Q: What does PBEsol give for cubic AlCu₂Ni (No. 216) (at 6 GPa)?
A: The average DOS within approximately ±0.2 eV of the Fermi level is 0.384 states/eV per atom and the mean Fermi speed is 8.311 10⁵ m/s.

Q: What does r²SCAN give for monoclinic Zr₂Nb₄C₃ (No. 12)?
A: The formation energy is -0.62 eV per atom.

Task: estimate the PBE result for monoclinic Al₄Ga₄NP₇ (No. 8) (remark: doubtful: the gap is so narrow that the bands may be inverted).
Answer: hole effective mass (harmonic mean over directions) 0.257 m_e

Task: estimate the PBE result for cubic Ru₅Ti₃ (No. 229).
Answer: net magnetic moment μ 0.19 μB per atom

Q: What does r²SCAN give for MoSi3C4 (P3m1)?
A: The cell length a is 3.098 Å, the unit-cell parameter c is 10.59 Å, the ρ is 4.306 g/cc and the mean nearest-neighbor separation is 1.904 Å.

Q: What does PBE give for rhombohedral AlInSb₂ (No. 160)?
A: The formation energy is -0.13 eV per atom.

Q: What does PET-OMAD-S+D3(BJ) (machine-learned potential) give for CsRbSnI6 (F-43m)?
A: The atomic volume is 38.7 A^3/atom.

Task: estimate the SCAN result for orthorhombic Al₂InPAs₂ (No. 44) (remark: doubtful: it includes the strain energy of another functional's geometry).
Answer: formation energy -0.53 eV per atom

Q: What does PET-OMat-S (machine-learned potential) give for hexagonal InB₃N₄ (No. 187)?
A: The wavenumber of the lowest-lying optical phonon at the Brillouin zone centre (negative if imaginary) is -583.8 cm^-1.

Q: What does rSCAN give for Ag2Ni3Sn2 (C2/m) (-1.5% uniaxial strain along [010])?
A: The atomic volume is 16.9 A^3/atom.

Q: What does HSE06@PBE give for a nanosheet of Sb₂STe₂ (biaxial strain ε∥ = +2.25%) (remark: doubtful: the k-points may have missed a band edge, or a crossing of bands)?
A: The electron affinity (EA) is 4.84 eV.

Task: estimate the PBEsol result for orthorhombic GaInN₂ (No. 26).
Answer: atomic volume 13.3 A^3/atom

Q: What does PET-OMAD-S+D3(BJ) (machine-learned potential) give for orthorhombic Ga₂B₄N₃P₃ (No. 38)?
A: The wavenumber of the lowest-lying optical phonon at the Brillouin zone centre (negative if imaginary) is -142.4 cm^-1.

Task: estimate the HSE06@PBE result for orthorhombic Al₄PAs₂Sb (No. 25) (uniaxially strained by +2.4% along [100], zero transverse strain).
Answer: calculated minimum direct band gap 1.509 eV

Q: What does PBEsol give for alpha-NaOH (Cmcm) (+4.5% biaxial strain in the (001) plane, other dimensions held) (remark: doubtful)?
A: The hole effective mass (harmonic mean over directions) is 1.347 m_e.

Task: estimate the PBE+D3(BJ) result for Ca6SnGeO2 (P4/mmm) (remark: doubtful).
Answer: Hill-averaged shear modulus GH 50.39 GPa, isotropic Young's modulus in the Voigt–Reuss–Hill (VRH) scheme 118.7 GPa, c11 131.4 GPa, c12 22.56 GPa, c13 30.37 GPa and c33 124.0 GPa

Q: What does r²SCAN give for tetragonal hafnium germanate (No. 88) (shear strain of +6.75% between the [100] and [001] directions) (remark: doubtful)?
A: The hole effective mass (harmonic mean over directions) is 1.234 m_e.

Q: What does PET-OMat-S (machine-learned potential) give for monoclinic Al₈MoCr (No. 12)?
A: The compression modulus is 110 GPa.

Q: What does GFN1-xTB (tight binding) give for hexagonal SiGe (No. 194)?
A: The c44 is 30.89 GPa.

Task: estimate the r²SCAN result for TaNb3P4 (Pmm2) (+2.4% biaxial strain in the (010) plane).
Answer: largest Ta–ligand distance in the first coordination shell 2.557 Å and strain along the (010) plane normal -1.841 %

Task: estimate the PET-OMat-S (machine-learned potential) result for cubic Al₄PN₃ (No. 215).
Answer: empirical Vickers hardness estimate 12.40 GPa, longitudinal sound velocity vl (polycrystalline) 9.509 km/s, shear sound speed (polycrystalline) 5.302 km/s and Debye temperature (elastic) 750.3 K

Task: estimate the PBE result for rhombohedral Ta₂NbTi₂C₅ (No. 160) ((0001)-plane biaxial strain: -1.5%).
Answer: average DOS within approximately ±0.2 eV of the Fermi level 0.297 states/eV per atom, strain energy 9.432 meV/atom and average of the two in-plane principal stresses (tension taken as positive) -9.395 GPa

Q: What does PBEsol give for zircon-type yttrium(III) phosphate (shear strain of +6.75% between the [100] and [001] directions)?
A: The strain energy is 12.36 meV/atom and the shearing stress is 4.915 GPa.

Task: estimate the PET-OMat-S (machine-learned potential) result for Ru3Ge2 (P-6m2).
Answer: atomic volume 15.8 A^3/atom

Task: estimate the PBEsol result for SnO2 (P3121).
Answer: atomic volume 16.5 A^3/atom
Experiment gives SnO2 (P42/mnm) a volume of 11.91 Å³/atom (diffraction).

Task: estimate the PBEsol result for Mg2Pb (Fm-3m) (-0.75% biaxial strain in the (001) plane).
Answer: atomic volume 26.7 A^3/atom
Experiment gives unstrained Mg2Pb (Fm-3m) a volume of 26.62 Å³/atom (diffraction).

Q: What does GFN1-xTB (tight binding) give for MoSSe (P-6m2) (-1.6% uniaxial strain along [1-100]) (remark: doubtful: it relaxed to a cell whose proportions differ from the given one's by over 8%; without LO-TO splitting)?
A: The highest Γ-point phonon frequency is 394 cm^-1.
In experiments on MoSSe (P3m1), the highest zone-centre phonon is 442 cm⁻¹ (film, 1 layer, 10 K, Raman).

Task: estimate the PBEsol result for MgSiSb2 (I-42d).
Answer: atomic volume 30.0 A^3/atom

Task: estimate the LDA result for orthorhombic Al₄GaSb₅ (No. 44).
Answer: formation energy -0.16 eV per atom

Q: What does AM05 give for tetragonal GaH₂F (No. 123)?
A: The wavenumber of the lowest-lying optical phonon at the Brillouin zone centre (negative if imaginary) is 99.40 cm^-1.

Q: What does optB88-vdW give for trigonal Zn₄Hg₄S₇Se (No. 156) (remark: doubtful: the gap is so narrow that the bands may be crossed or inverted)?
A: The calculated minimum direct band gap is 0.085 eV.

Q: What does PBEsol give for rock salt argentous fluoride (No. 225) ((110)-plane biaxial strain: -1%)?
A: The atomic volume is 14.5 A^3/atom.
Experimentally, unstrained AgF (Fm-3m) has a volume of 14.89 Å³/atom (diffraction).